First-principles data

formula & space group & functional & remark & E$_f$ [eV atom⁻¹] & experiment \\
\hline
stannite-type SnZnAg$_2$S$_4$ & - & HSE06 & - & -0.5 & - \\
Ag$_4$TeO$_4$S & P2$_1$3 & PBEsol & - & -0.7 & - \\
La$_2$Sb & I4/mmm & r²SCAN & - & -1.1 & formation enthalpy = -293.8 kJ/mol (300 K, direct-reaction isoperibol calorimetry) \\
Hf$_6$NO & P-31c & BLYP & doubtful: it includes the strain energy of another functional's geometry & -1.1 & - \\